Formula & Symmetry & lab value & Method & Lowest zone-center optical phonon frequency (negative if imaginary) [1/cm] & Average ε_∞ & Static refractive index n(0) averaged over directions & Linear birefringence (e-ray index minus o-ray index) \\
\hline
α-cristobalite SiO2 & P4_12_12 & electronic permittivity = 2.202 (along c), refractive index = 1.49 (cristobalite, at 589 nm, average index), size of the birefringence = 0.003 (β-cristobalite (low), at 589 nm) & DFT-PBEsol & 45.16 & 2.254 & 1.501 & -0.004 \\